ScTi3Bi2P2 [P3m1] was studied in GGA-PBEsol, where its incompressibility equals 103 GPa. Within GGA-PBEsol, ordered HgS0.25Se0.5Te0.25 [P4mm] is found to have an E_form of -0.06 eV atom⁻¹. Within GGA-PBEsol, Co3P2O8 [Cmce] is found to have an atomic volume of 9.6 Å^3/atom. Experiment gives Co3P2O8 (P21/c) a volume of 12.29 Å³/atom (diffraction). Within HSE12, In4Mn3PdY2 [P-4m2] is found to have a magnetic moment of 1.29 μ_B/atom. Cu3SrGe4O12 [Im-3] was studied in DFT-LDA, where its maximum site-projected spin moment equals 0.579 μ_B. BiLa6Se8 [Fm-3m] was studied in GGA-PBEsol, where its incompressibility equals 64 GPa. ordered Hf0.5Ti0.5Zr2In2 [P4/m] was studied in GGA-PBEsol, where its density of states within about 0.2 eV of the Fermi energy equals 1.167 states/eV per atom, its electron spin polarization in an energy window around EF equals -1.39 %, its Voigt–Reuss–Hill shear modulus equals 58.72 GPa, its aggregate Young's modulus Y (VRH) equals 149.0 GPa, its c11 equals 173.7 GPa and its c12 equals 71.07 GPa. Within rVV10, Ta2Pt2Se5Te3 [P3m1] is found to have an incompressibility of 41 GPa. yttrium bismuthide [Pm-3m] was studied in rMS-RPBEl, where its theoretical energy band gap equals 0.00 eV. In experiments on YBi (Fm-3m), the band gap is 0 eV (metallic, no gap). Ti4AlN4 [I4/m] was studied in r²SCAN, where its density of states within about 0.2 eV of the Fermi energy equals 0.423 states/eV per atom, its Voigt–Reuss–Hill shear modulus equals 133.4 GPa, its aggregate Young's modulus Y (VRH) equals 336.6 GPa, its c11 equals 370.4 GPa, its c12 equals 185.6 GPa and its c13 equals 122.5 GPa. Within SG4, Sn2PdAu4Ag [Pmm2] is found to have a density of states within about 0.2 eV of the Fermi energy of 0.317 states/eV per atom. Within r²SCAN, In2Sc6BN [P4/mmm] is found to have an atomic volume of 19.1 Å^3/atom. Within MACE-MPA-0 (machine-learned potential), 2H delafossite silver aluminate (strained +6.75% in shear between [0001] and [11-20]) is found to have an elastic strain energy of 5.203 meV/atom and a shear stress τ of 2.133 GPa. Within GGA-PBEsol, Sr4Te3 [R-3m] is found to have an E_form of -1.45 eV atom⁻¹. Within optB88-vdW, BaCa2Zn2CdIn [R3m] is found to have an E_form of -0.32 eV atom⁻¹. MnNa2SiSe4 [P-4] ((100)-plane biaxial strain: +1%, cell clamped out of plane) was studied in GGA-PBEsol, where its theoretical minimum vertical band gap equals 1.161 eV.